| Crystal | Symmetry | Case | Theory | Remark | Atomic volume [Å³ per atom] | expt. |
|---|---|---|---|---|---|---|
| Cr6CoCu | P-6m2 | - | PBE | - | 11.6 | - |
| CoNi4Si10 | Immm | +1% uniaxial strain parallel to [001] | PBE | - | 13.3 | - |
| Y3AlO6 | Cm | (001) biaxial strain, ε = -1.2% | PBEsol | - | 13.6 | - |
| cubic ScN | - | - | rev-vdW-DF2 | - | 11.3 | volume = 11.39 Å³/atom (diffraction) |
| half-Heusler TaFeSb | - | (001) biaxial strain, ε = +1% | WC | - | 17.3 | - |
| C15 ZrV2 | Fd-3m | (110) biaxial strain, ε = -0.5% | SevenNet-l3i5 (machine-learned potential) | - | 16.6 | unstrained ZrV2 (Fd-3m): volume = 17.23 Å³/atom (diffraction) |
| GaAlN2 | P3m1 | +1% biaxial strain in the (0001) plane | PET-OMat-S (machine-learned potential) | - | 11.4 | - |
| YNiGe3 | Cmmm | - | LAK | - | 18.6 | - |
| Ag2TaNbO6 | Cm | - | MACE-MPA-0 (machine-learned potential) | doubtful | 13.1 | - |
| PtPdGeSi | Pm | -2% uniaxial strain parallel to [100] | PBEsol | - | 15.3 | - |
| ordered AlAs0.75Sb0.25 | Cm | - | r²SCAN+D4 | - | 24.2 | - |
| MgZnSe2 | P3m1 | - | LDA | - | 23.4 | - |
| hexagonal-diamond Ge | P63/mmc | - | GFN1-xTB (tight binding) | - | 24.4 | Ge (Fd-3m): volume = 22.63 Å³/atom (298 K, diffraction) |
| ordered Mg0.5Zn0.5O | P3m1 | - | PBEsol | - | 11.8 | - |
| SiC | Amm2 | +1% biaxial strain in the (001) plane | PBE | - | 11.4 | unstrained SiC (R3m): volume = 10.35 Å³/atom (diffraction) |
| CoPtSi2 | P21 | (010) biaxial strain, ε = +1.5% | PET-OMAD-S (machine-learned potential) | - | 12.5 | - |
| Fe3Ni5 | Pmm2 | (001) biaxial strain, ε = -1% | PET-OMat-S (machine-learned potential) | - | 11.0 | - |
| CdSnO2 | P4mm | - | MACE-MPA-0+D3(BJ) (machine-learned potential) | - | 16.1 | - |
| Cu2FeSnSe4 | Fmm2 | - | PBE | - | 23.6 | - |
| ordered Hf0.75Zr0.25S2 | C2/m | - | PBE+D3(BJ) | - | 21.6 | - |
| CsCl-type CaHg | Pm-3m | - | MACE-MPA-0 (machine-learned potential) | - | 27.5 | - |
| Zn3Sb2 | Pn-3m | - | r2SCAN | - | 24.8 | - |
| MgSnN2 | P3m1 | - | LDA | - | 14.0 | - |
| Pb2SnTiO6 | Imm2 | - | PBEsol | - | 13.0 | - |
| GaAl5P2Sb4 | Cm | +4.5% uniaxial strain along [010] | PET-OMat-S (machine-learned potential) | - | 27.3 | - |
| V2Te3 | R-3 | -1% biaxial strain in the (0001) plane | PET-OMat-S (machine-learned potential) | - | 24.8 | - |
| ordered Hf0.25Ti0.75Si2 | Amm2 | - | PBE | - | 14.9 | - |
| SrCuSb | P63/mmc | - | PBE | - | 26.6 | - |
| InBeAs | P63/mmc | - | PBE | - | 21.0 | - |
| cubic perovskite CaHfO3 | Pm-3m | - | vdW-DF | - | 14.2 | - |
| NaKNiF4 | I4mm | (001) biaxial strain, ε = +2.4% | PBEsol | - | 14.3 | - |
| TiMo3N4 | P-6m2 | +0.75% biaxial strain in the (0001) plane | PET-OMat-S (machine-learned potential) | - | 10.1 | - |